Simulation summary

ZnGeO3 (space group R32) by GGA-PBE => formation energy -1.49 eV per atom
Zr<sub>2</sub>NC (space group R-3m), (11-20) facet, 4.9 Å film by PW91 => surface energy 3.20 J/m²
TiTaNbC<sub>3</sub> (space group I4mm), (110) facet, 4.4 Å film by GGA-PBE (remark: doubtful: it includes the strain energy of another functional's geometry) => surface energy 1.76 J/m²
Pt<sub>2</sub>GeSi, (001) slab, about 7 Å thick (on the ordered crystal's own axes), with V for the outermost Ge by GGA-PBEsol => density of states within about 0.2 eV of the Fermi level 0.601 states/eV per atom, spin polarisation near the Fermi level 31.16 %, largest spin moment on one atom 1.923 μB
SnGe<sub>5</sub> (space group Imm2) by GGA-PBEsol => volume 24.7 Å³ per atom
Tl3AsSe2S (space group Cm) by PET-OMAD-S (machine-learned potential) => volume 27.0 Å³ per atom
TiSn<sub>2</sub>SiO<sub>8</sub> (space group C2/m) by MACE-MPA-0 (machine-learned potential) => volume 10.9 Å³ per atom
WMoTe4 (space group Pmma), sheet, 1 layer by LDA => cleavage energy 0.36 J/m²
LiCuH<sub>2</sub> (space group I-42d), (110) facet, 6.0 Å film by PBE+D3(BJ) => electron affinity 2.60 eV
YSi<sub>2</sub>NbO<sub>8</sub> (space group I-4m2), Ga substituting for Si (site 1 of 2), 12.5% Ga by GGA-PBE (remark: doubtful: the moment doesn't fit the electron count, so bands are partly filled on this k-mesh) => calculated widest gap near the Fermi level 2.500 eV, calculated gap between filled and empty levels 0.000 eV
Ge2Sc2Te5 (space group P-3m1), Sn substituting for Sc, 1 in 8 by rVV10 => lattice constant a 4.248 Å, lattice constant c 17.27 Å, mean distance from the doped site to its 6 nearest neighbours 3.157 Å, change in volume per atom 0.838 %
InBPAs (space group P3m1), Sn substituting for As, 1 in 9 by GGA-PBEsol => lattice constant a 3.711 Å, lattice constant c 6.437 Å, mean distance from the doped site to its 3 nearest neighbours 2.355 Å, change in volume per atom 0.653 %
Au (space group Fm-3m), (111) surface, 9.5 Å film by PBE+D4 => density of states within about 0.2 eV of the Fermi level 0.307 states/eV per atom
Sc3Al2InN6 (space group Cm) by vdW-DF-cx => mean electron effective mass 0.52 electron masses
LiZrNbCu (space group Pmm2), (010) surface, 6.5 Å film by MACE-MPA-0 (machine-learned potential) => surface energy 1.23 J/m²
B2 AuZn (space group Pm-3m) by r²SCAN => density of states within about 0.4 eV of the Fermi level 0.220 states/eV per atom
ZrHfO<sub>4</sub> (space group P2/c), (001) facet, 10.6 Å film by HSE06@PBE => calculated smallest direct gap 5.315 eV
SnGeSeTe (space group Pm), nanosheet, 1 layer by rev-vdW-DF2 => mean electron effective mass 1.46 electron masses
InGa<sub>3</sub>Al<sub>2</sub>N<sub>6</sub> (space group P-4m2), C substituting for N (site 3 of 3), 16.7% C by LDA (remark: doubtful) => net spin moment of the cell 0.469 μB, largest spin moment on one atom 0.253 μB
hcp Al, (10-10) facet, 9.8 Å film by WC => density of states within about 0.4 eV of the Fermi level 0.460 states/eV per atom
WAu<sub>3</sub> (space group Fm-3m) by r²SCAN (remark: doubtful: the cell and its end members may not have kept one structure) => energy of mixing from Au and W in the Im-3m structure 579.7 meV/atom
Ta2NbSi6 (space group C222), neutral Ta-on-Nb antisite, 36-atom cell, from the pure elements by GGA-PBEsol => formation energy 0.26 eV
4H-SnS<sub>2</sub>, nanosheet, 3 layers by LDA => calculated band gap 1.17 eV [experimental value: bulk SnS2 (4-layer polytype, P63mc): band gap = 2.22 eV (optical absorption)]
TiN (space group I4/mmm) by r²SCAN => density of states within about 0.4 eV of the Fermi level 0.398 states/eV per atom